First-principles data

crystal, symmetry, case, functional, volume [A^3/atom], observed
iron aluminum boride (Fe21Al2B6), "Fm-3m, No. 225", -, revTPSS, 10.0, -
MnInSi, I4/mmm, -, r²SCAN, 16.6, -
AgCdAsO4, "Pnma, No. 62", -, r²SCAN, 14.2, -
mercury tungsten oxide (Hg2WO4), "C2/c, No. 15", -, r²SCAN+rVV10, 15.9, -
Mg2ScSbO6, "R3, No. 146", -, r²SCAN, 11.0, -
nickel platinum oxide (NiPtO2), "R-3m, No. 166", -, r²SCAN, 10.6, -
potassium hafnium oxide (K4HfO4), "P-1, No. 2", -, r²SCAN, 20.2, -
Zr4RhAg intermetallic, "P4/mmm, No. 123", -, r²SCAN, 20.4, -
Ti2MoCu intermetallic, "Fm-3m, No. 225", -, r²SCAN, 14.9, -
copper zinc gallium telluride (CuZnGaTe3), "Cm, No. 8", -, HSE06, 28.1, -
lithium silver protactinium selenide (Li12AgPa3Se16), "C2, No. 5", -, r²SCAN, 21.6, -
chalcopyrite BeSiAs2, -, -, r²SCAN, 18.9, -
zinc chromium tantalum nitride (Zn8CrTa15N32), "P1, No. 1", -, r²SCAN, 11.9, -
calcium magnesium titanium oxide (CaMgTi2O6), "P42/nmc, No. 137", -, r²SCAN, 10.5, -
rubidium mercury tin sulfide (Rb2HgSnS4), "C2, No. 5", -, HSE06, 30.7, -
InF3, R-3c, no spin, r²SCAN, 14.8, InF3 (R-3c): volume 15.19 Å³/atom (diffraction)